Simulation summary

PET-OMAD-S (machine-learned potential) gives hcp Ru (+1.5% uniaxial deformation along [11-20]) a cell volume per atom of 13.4 Å3/atom. When unstrained Ru (P63/mmc) is measured, the volume is 13.57 Å³/atom (diffraction).
GFN1-xTB (tight binding) gives rhombohedral SnGeSi6 (R3m) a cell volume per atom of 23.2 Å3/atom.